Simulation summary

Ba3 Nb16 O23 (Cmmm), pH: 7 / a Pourbaix diagram (r2SCAN, with tabulated energies of ions and oxides) / ΔG_pbx (pH 7, 0 V): 0.47 eV/atom / mole fraction of constituent elements other than O and H leached or evolved as gas at 0 V, pH 7: 16 % / volume of O-bearing solid corrosion products normalized to the volume of material consumed (pH 7, 0 V): 1.2
Cu11In9 (P2/m), pH: 7 / a Pourbaix diagram (r2SCAN, with tabulated energies of ions and oxides) / ΔG_pbx (pH 7, 0 V): 0.28 eV/atom / mole fraction of constituent elements other than O and H leached or evolved as gas at 0 V, pH 7: 0.00 % / volume of O-bearing solid corrosion products normalized to the volume of material consumed (pH 7, 0 V): 1.7